First-principles data

crystal	space group	system	theory	remark	result	measured
Sr4In2Cu6Sn3Ge5	Fmm2	-	DFT (r2SCAN)	-	density of states within about 0.4 eV of the Fermi energy 0.275 states/eV per atom	-
ordered MoTe1.75Se0.25	Cm	-	DFT (LDA)	doubtful	me* 0.68 m_e	-
GaLiGeSe4	I-4	-	DFT (PBEsol)	without LO-TO splitting	top zone-centre optical mode 336 cm^-1	-
ZrPdF6	R-3	at 6 GPa	DFT (r2SCAN)	-	volume 13 Å^3/atom	-
tin(IV) nitride (Sn3N4)	Pnma	-	HSEsol+SOC	-	calculated smallest valence-to-conduction band gap at the same k-point 1.679 eV	Sn3N4 (γ, spinel, Fd-3m): band gap = 1.55 eV
Be3CdSe2Te2	R3m	-	hybrid DFT (HSE06)	-	calculated band gap 2.7 eV	-
Al5Ga2P6As	R3m	at 2 GPa	hybrid DFT (HSE06)	-	calculated band gap 2.0 eV	-
Pt12LaB6	R-3m	on the lattice of LaCo12B6	hybrid DFT (HSE06)	-	density of states within about 0.4 eV of the Fermi energy 0.278 states/eV per atom	-
ordered GaTa0.5Nb0.5O4	Cmmm	at 6 GPa	mBEEF	-	calculated band gap 2.3 eV	-
Cs3TlF6	I4/mmm	-	DFT (r2SCAN)	-	formation energy per atom -2.6 eV/atom	-
ordered VSnS1.5Se2.5	P3m1	spins ferromagnetic	HSEsol	-	magnetic moment 0.2 Bohr magnetons per atom	-
ε-FeSi	P213	+3% uniaxial strain along [110]	hybrid DFT (HSE06)	-	calculated band gap 1.4 eV	unstrained FeSi (P213): band gap = 0.06 eV (electrical transport)